Computed values

We ran r2SCAN+SOC on a V_{Te}^{×} center (site 4 of 5) in Ge2BiInTe5 in No. 156 (36-atom cell) and found that its density of states within about 0.4 eV of the Fermi energy is 0.273 states/eV per atom.

We ran PET-OMat-S+D3(BJ) (machine-learned potential) on RbAlS2 in C2 and found that its enthalpy of formation is -1.36 eV/atom.

We ran rev-vdW-DF2 on Bi substituting for Se in W2SSeTe2 in P3m1 (1 in 4) and found that its substitution energy is 2.23 eV.

We ran r2SCAN+rVV10 on an Au_{Zn} center (next to 4 Ag and 8 Zn) in Ag4Zn5 in No. 139 (1 in 15) (remark: doubtful) and found that its density of states within about 0.4 eV of the Fermi energy is 0.244 states/eV per atom.

We ran AM05 on the AgIn3(11-20) surface in No. 187 (8.1 Å film) (remark: doubtful: the cells may differ in a second way, such as a distortion that only some of them made, so their differences needn't come from the stated change) and found that its E_vac − EF is 3.76 eV.

We ran r2SCAN+D3(BJ)-ATM on Ca2Ir2O7 in I41/amd and found that its density of states within about 0.4 eV of the Fermi energy is 0.645 states/eV per atom.

We ran DFT-LDA on the MgGaAs(100) surface in No. 5 (11.1 Å film) and found that its E_vac − E_VBM is 4.40 eV.

We ran DFT (PBEsol) on the Sc2Zn2O5(10-10) surface in No. 164 (8.3 Å film) and found that its electron affinity is 4.03 eV.

When the Mn3Fe2Co2(0001) surface in No. 166 (13.9 Å film) is calculated with DFT (PBEsol), the mean nearest-neighbour distance is 2.385 Å, the film thickness (nucleus to nucleus) is 11.74 Å and the shortest nearest-neighbor distance is 2.358 Å.

When the (010) surface of Ca3Pt4Ga2 in C2/m (6.4 Å film) is calculated with HSE06 hybrid DFT (remark: doubtful), the density of states within about 0.2 eV of the Fermi energy is 0.370 states/eV per atom.

When a Li_{Mg} center (site 1 of 3) in Mg3Zr2Ga3 in No. 47 (1 in 12) is calculated with r2SCAN meta-GGA, the density of states within about 0.4 eV of the Fermi energy is 0.327 states/eV per atom.

When a N_{O} center (5-fold site) in Sr2ZnTeO6 in No. 12 (1 in 24) is calculated with revM11, the calculated largest gap near EF is 8.237 eV, the calculated energy gap between occupied and unoccupied states is 8.237 eV, the cell spin magnetic moment is 1 μ_B and the maximum local spin moment is 0.575 μ_B. Measurements on undoped Sr2ZnTeO6 (C2/m) find a band gap of 4.14 eV (powder, 298 K, diffuse reflectance).

When Mg3AgIn12 in No. 123 is calculated with r2SCAN meta-GGA, the lattice constant a is 4.579 Å and the c is 18.30 Å.

We ran HSE06 hybrid DFT on a Pt_{Be} center in orthorhombic BeSiN2 in No. 33 (1 in 8) and found that its lattice constant a is 5.018 Å, its length of lattice vector b is 5.868 Å, its c is 4.728 Å, its mean distance between the dopant and its 4 nearest neighbours is 2.098 Å and its relative change in volume per atom is 5.075 %.

When Cs2I3BrF2 in No. 107 is calculated with HSE06 hybrid DFT, the theoretical density is 4.029 g/cm3, the mean nearest-neighbour distance is 2.600 Å, the lattice constant a is 6.276 Å, the c is 16.00 Å, the average distance from I to its 2 nearest neighbors is 2.619 Å and the average distance from Br to its 2 nearest neighbors is 2.801 Å.

We ran r2SCAN meta-GGA on the Ir5RhAl6(010) surface in No. 65 (19.0 Å film) and found that its surface energy per unit area is 1.93 J m-2.

We ran SCAN+rVV10 on an I_{Se} center in ordered W0.5Mo0.5S1.5Se0.5 in No. 164 (1 in 6) (remark: doubtful: it includes the strain energy of another functional's geometry) and found that its substitution energy is 1.81 eV.

We ran r2SCAN meta-GGA on Fe5Co3 in P4/mmm and found that its lattice constant a is 5.683 Å and its c is 2.826 Å.

We ran r2SCAN meta-GGA on a V_{Pt}^{×} center in MoRhPt in No. 107 (27-atom cell) and found that its avg. 1NN radial relaxation around the defect (+ outward, − inward) is -0.022 Å and its largest displacement of a host atom is 0.066 Å.

When Ba2MgS2I2 in No. 139 is calculated with DFT (PBEsol), the C33 is 54.48 GPa, the C44 is 13.82 GPa, the Poisson's ratio (Hill) is 0.266, the polycrystalline longitudinal sound velocity is 3.622 km s⁻¹, the S-wave velocity of the polycrystalline material is 2.046 km s⁻¹ and the Debye temperature ΘD from the average sound velocity is 216.5 K.

When the VWPd4(110) surface in No. 123 (7.7 Å film) is calculated with DFT (PBEsol), the E_vac − EF is 4.74 eV.

When bcc Na is calculated with r2SCAN+D3(BJ), the density of states within about 0.2 eV of the Fermi energy is 0.442 states/eV per atom and the Fermi velocity averaged over the Fermi surface is 11.20 10⁵ m/s.

We ran optB88-vdW on CoPt3 in No. 47 and found that its density of states within about 0.4 eV of the Fermi energy is 1.311 states/eV per atom, its spin polarization P close to the Fermi level is -26.00 % and its maximum local spin moment is 1.920 μ_B. As measured, CoPt3 (Pm-3m) has an ordered moment of 1.64 μB (for Co, polarized neutron diffraction).

When the ZrPd5Ag2(100) surface in No. 139 (10.1 Å film) is calculated with HSE12, the density of states within about 0.2 eV of the Fermi energy is 0.165 states/eV per atom.